Calculated properties

According to DFT (PBEsol), orthorhombic La4PTe3 (Cmmm) has a volume per atom of 31.2 Å^3/atom.
At the r2SCAN+D3(BJ) level, N (P21) (at 2 GPa) (remark: doubtful) shows a cell length a of 3.285 angstrom, a lattice parameter c of 3.401 angstrom and a mean nearest-neighbor separation of 1.106 angstrom.
When C6H12N2O4 (P-1) is measured, a = 5.068, b = 5.592, c = 7.247 Å (single crystal, 120 K, single-crystal X-ray diffraction, on the paper's own axes). According to HSE06+D3, C6H12N2O4 (P-1) has a cell length a of 5.006 angstrom, a b lattice parameter of 5.595 angstrom, a lattice parameter c of 7.257 angstrom, a density ρ of 1.509 g/cm^3, a mean nearest-neighbor separation of 1.114 angstrom and a min. N–1NN distance of 1.030 angstrom.
Experiment gives GaCl3 (C2/m) at ambient pressure a volume of 29.31 Å³/atom (diffraction). At the vdW-DF3-opt2 level, triclinic GaCl3 (P-1) (under 8 GPa) shows a volume per atom of 19.6 Å^3/atom.
In experiments on unstrained BaZnO2 (P3121), the volume is 16.84 Å³/atom (diffraction). According to HSE06 hybrid DFT, BaZnO2 (P3121) (-1.6% biaxial strain in the (10-10) plane) has a volume per atom of 16.6 Å^3/atom.
According to LAK, orthorhombic BiSr2RbO5 (Immm) (remark: doubtful) has a reciprocal of the direction-averaged inverse hole effective mass of 2.653 m0.
At the HSE06 hybrid DFT level, rhombohedral VFeSc2O6 (R3) (biaxial ε_∥ = -2.4%, (0001) plane) shows a volume per atom of 10.6 Å^3/atom.
Experimentally, AuK5As2 (P63/mmc) has a volume of 34.15 Å³/atom (diffraction). According to DFT (PBEsol), rhombohedral AuK5As2 (R-3m) has a volume per atom of 31.3 Å^3/atom.
According to vdW-DF-cx, Ag2CdSiSe2Te2 (Pm) (remark: doubtful: it includes the strain energy of another functional's geometry) has an E_form of -0.13 eV/atom.
According to r2SCAN meta-GGA, chalcopyrite MgGeAs2 (under 0.5 GPa) has a volume per atom of 24.5 Å^3/atom.
At the PBEsol+U level, In2MnZnF6 (Fm-3m) (-3% uniaxial strain along [110], other dimensions held) shows a net magnetization of 0.50 μB per atom.
According to PET-MAD-S 1.6 (machine-learned potential), tetragonal ordered Ba0.5Sr0.5AuSCl (P4mm) has a min. optical phonon freq. at Γ (imag. as negative) of -75.64 cm^-1.
According to mBEEF, tetragonal Ga7N5P2 (I-4m2) (+2% strain applied along the [001] axis) has an electronic density of states near the Fermi level (within about 0.4 eV) of 0.064 states/eV per atom.
At the WC level, monoclinic ZnAu2SiS3Se (Cm) (remark: doubtful: it includes the strain energy of another functional's geometry) shows an E_form of -0.27 eV/atom.
At the HISS level, tetragonal AuK3Cs2O2Te (P-4m2) (remark: doubtful) shows a reciprocal of the direction-averaged inverse hole effective mass of 1.782 m0.
According to DFT (PBEsol), trigonal Al5Ni4Cu (P3m1) (under 2 GPa) has an electronic density of states near the Fermi level (within about 0.2 eV) of 0.512 states/eV per atom.
According to MS1, cubic NiCo (Pm-3m) has an E_form of 0.00 eV/atom.
According to HSE06 hybrid DFT, CrNiSi (Pnma) (spins up-up-down-down) has a calculated band gap of 0.00 eV.
At the PET-OMat-S (machine-learned potential) level, cubic Al2U (Fd-3m) (+1.6% strain applied along the [001] axis) shows an elastic strain energy of 2.781 meV atom⁻¹ and a uniaxial stress (+ tensile, − compressive) of 2.860 GPa.
Measurements on AlH3 (R-3c) at ambient pressure find a density of 1.48 g/cm³. Measurements on AlH3 (α, R-3c) at ambient pressure find a = 4.449, c = 11.804 Å. According to DFT (PBEsol), alpha-alane (AlH3) (under 15 GPa) has a cell length a of 3.967 angstrom, a lattice parameter c of 11.18 angstrom, a density ρ of 1.962 g/cm^3, a mean nearest-neighbor separation of 1.675 angstrom, a min. H–1NN distance of 1.675 angstrom and a maximum distance from H to its first-shell neighbors of 1.675 angstrom.
At the DFT (PBEsol) level, tetragonal Y5CN4 (I4/m) (fixed Sc5CN4 cell) shows an electronic density of states near the Fermi level (within about 0.2 eV) of 0.305 states/eV per atom.
At the HSE06+D3(BJ) level, monoclinic Zr2HfS2Te4 (Cm) (biaxial ε_∥ = +2.4%, (001) plane) shows a calculated minimum direct energy gap of 0.724 eV.
According to MGGAC, monoclinic Co2RuFeY4 (Pm) (biaxial ε_∥ = +1.5%, (010) plane) has a net magnetization of 0.43 μB per atom.
According to rSCAN, triclinic CuLiMgGeSTe3 (P1) has an average electron effective mass of 0.40 m0.
At the MS2 level, Pb2BiTaO6 (Pmm2) (remark: doubtful: it includes the strain energy of another functional's geometry) shows an E_form of -1.62 eV/atom.
At the DFT (PBEsol) level, hexagonal CrHf4C2Te (P-6m2) shows an electronic density of states near the Fermi level (within about 0.2 eV) of 0.393 states/eV per atom, a spin polarization ratio near the Fermi energy of 20.35 % and a largest single-site spin moment (m_max) of 2.468 μB.
According to PET-OMat-S (machine-learned potential), rhombohedral Al4Cu2Ag (R-3m) (remark: without LO-TO splitting) has a highest phonon wavenumber at q = 0 (without LO–TO splitting) of 300 cm^-1.
According to r2SCAN+D3(BJ), rhombohedral ordered In0.5Ga0.5Se0.5Te0.5 (R3m) has a C13 of 10.43 GPa, a C33 of 29.18 GPa, a C44 of 8.77 GPa and a Poisson's ratio ν_H in the Hill approximation of 0.250.
At the optB88-vdW level, trigonal ordered CuGa0.5Al0.5O2 (P-3m1) (biaxial ε_∥ = -0.8%, (0001) plane) shows an elastic strain energy of 1.556 meV atom⁻¹ and an average of the two in-plane principal stresses (tension taken as positive) of -2.567 GPa.
At the PBEsol+DMFT level, monoclinic Sn2MnIn2S6 (C2/m) shows a largest long-lived d-shell local moment in the paramagnetic state of 4.690 μB and a maximum equal-time d-shell moment of 4.725 μB.
According to DFT (PBEsol), orthorhombic In3PAs2 (Imm2) (biaxial ε_∥ = -1.6%, (001) plane) has a volume per atom of 26.9 Å^3/atom.
Experimentally, unstrained InS (orthorhombic, Pnnm) has a smallest direct gap of 2.58 eV (single crystal, 10 K, optical absorption). According to r2SCAN50, orthorhombic InS (Pnnm) (+1.5% axial strain along [001] at fixed cross-section) (remark: doubtful: a control may not isolate what it is meant to, or may not be quite as described) has a calculated minimum direct energy gap of 4.946 eV.